crystal & space group & case & experiment & functional & remark & result \\
\hline
Zr₂CH & R3̄m, no. 166 & - & - & rVV10 & - & density of states within about 0.2 eV of the Fermi energy 0.532 states/eV per atom; average Fermi velocity 3.997 10⁵ m/s \\
CrAl3O6 & R3 & - & - & PBE+U & - & net spin moment 0.0 μB per atom \\
NbZr₃C₄ & R3̄m, no. 166 & +1% biaxial strain in the (0001) plane & - & revTPSS & - & density of states within about 0.2 eV of the Fermi energy 0.271 states/eV per atom \\
AlGaIn₂P₄ & P4̄m2, no. 115 & - & - & GGA-PBEsol & - & volume 23 Å3/atom \\
zinc-blende SiC & - & -1% biaxial strain in the (001) plane & unstrained SiC (F-43m): volume 10.35 Å³/atom (diffraction) & PET-MAD-S 1.6+D3(BJ) (machine-learned potential) & - & volume 10 Å3/atom \\
TiHfSr₂O₆ & Amm2, no. 38 & -3% biaxial strain in the (001) plane & - & revPBE & doubtful & electron band mass 2.54 m_e \\
LaGeAlTiO₆ & F4̄3m, no. 216 & - & - & SCAN & doubtful & reciprocal of the direction-averaged inverse hole effective mass 1.226 m_e \\
MoW₃O₁₂ & I4mm, no. 107 & +1% biaxial strain in the (001) plane, other dimensions held & - & GGA-PBEsol & - & average in-plane normal stress (+ tensile, − compressive) 5.171 GPa \\
Cu₈O₂SeS & F4̄3m, no. 216 & - & - & GGA-PBEsol & - & volume 16 Å3/atom \\
NiPd & P3̄m1, no. 164 & - & - & GGA-PBE & - & volume 13 Å3/atom \\
wurtzite MgS & - & - & - & GGA-PBEsol & - & reciprocal of the direction-averaged inverse hole effective mass 0.641 m_e \\
LuAl3O6 & R3 & - & - & GGA-PBE & - & electron band mass 0.37 m_e \\
t-HfO₂ & - & - & HfO2 (phase not stated): band gap 5.78 eV & GW (G0W0 from LDA) & - & computed band gap 6.5 eV \\
Al₂Ca & Fd3̄m, no. 227 & on the lattice of CaPd2 & - & r²SCAN & - & density of states within about 0.2 eV of the Fermi energy 0.410 states/eV per atom \\
Ba2PbSnO6 & P4/mmm & +1% uniaxial strain along [110], other dimensions held & - & r²SCAN & doubtful: the average over energy may be far from the value at the Fermi level itself, and can even change the other way & density of states within about 0.2 eV of the Fermi energy 0.197 states/eV per atom \\
KAlRu2O6 & Imm2 & +1% biaxial strain in the (001) plane & - & WC & doubtful: the average over energy may be far from the value at the Fermi level itself, and can even change the other way & density of states within about 0.2 eV of the Fermi energy 0.615 states/eV per atom \\